compound & symmetry & case & lab value & method & result \\
\hline
2H-tungsten diselenide & - & - & a = 3.3 Å & r²SCANh & unit-cell parameter a 3.303 Å; c 13.731 Å \\
cesium hexafluorohafnate & No. 164 & - & - & PBEsol & highest Γ-point phonon frequency including LO-TO splitting 572 cm-1 \\
β-Ag2Te & P21/c & - & formation enthalpy -36 kJ/mol (monoclinic, 298 K) & PBEsol & E$_{f}$ -0.04 eV/atom \\
BeAl6O10 & P21/c & - & BeAl6O10 (phase not stated): formation enthalpy -1342.6 kcal/mol (298 K) & BEEF-vdW, with its ensemble's spread & E$_{f}$ -3.00 eV/atom \\
B2 TiNi & Pm-3m & - & Young's modulus 83 GPa (austenite, approximate), Poisson's ratio 0.33 (austenite), C11 180 GPa (B2), C12 150 GPa (B2); TiNi (phase not stated): shear modulus 27 GPa (parent (austenite) phase) & r²SCAN+rVV10 & effective isotropic shear modulus μ 35.3 GPa; E (polycrystalline average) 99.5 GPa; Poisson coefficient ν in the isotropic approximation 0.407; C$_{11}$ 208 GPa; C$_{12}$ 164 GPa; C$_{13}$ 164 GPa \\
C-type lutetium oxide & - & - & shear modulus 69.31 GPa (Mn2O3 type, polycrystal, 293 K, 96% dense, resonance), Young's modulus 200 GPa (ceramic), Poisson's ratio 0.3 (ceramic) & r²SCAN+D3 & effective isotropic shear modulus μ 75.0 GPa; E (polycrystalline average) 196 GPa; Poisson coefficient ν in the isotropic approximation 0.304; C$_{11}$ 251 GPa; C$_{12}$ 124 GPa; C$_{13}$ 124 GPa \\
α-KHF2 & I4/mcm & - & - & HSEsol & calculated band gap 9.35 eV \\
Ag$_{2}$VI$_{3}$O$_{11}$ & No. 61 & - & - & BLYP & E$_{f}$ -0.65 eV/atom \\
Sr$_{2}$Si$_{5}$N$_{8}$ & No. 31 & - & optical gap 4.4 eV (approximate, reflection spectrum) & revPBE+D3 & calculated band gap 3.43 eV \\
LBO (LiB3O5) & Pna21 & on the r2SCAN structure & optical gap 8.0 eV (single crystal, absorption edge at 155 nm) & HSE06 & calculated band gap 8.35 eV \\
NaB15 & Imma & - & - & r²SCAN-L & E$_{f}$ -0.08 eV/atom \\
silver tungstate & No. 34 & - & - & LAK & volume 14.5 Å3/atom \\
NaO₆ScSe₂ & Pnma, No. 62 & single point on the r2SCAN geometry & optical gap 5.5 eV (298 K, UV-vis diffuse reflectance) & r²SCAN0 & calculated direct band gap 6.45 eV \\
PbFeO(BO$_{3}$) & No. 62 & - & - & MS2 & E$_{f}$ -1.81 eV/atom \\
yttrium nickel borocarbide & No. 139 & - & - & revPBE+D3 & net spin moment 0.00 μB/atom \\
iridium & - & - & - & PBEsol & net spin moment 0.00 μB/atom \\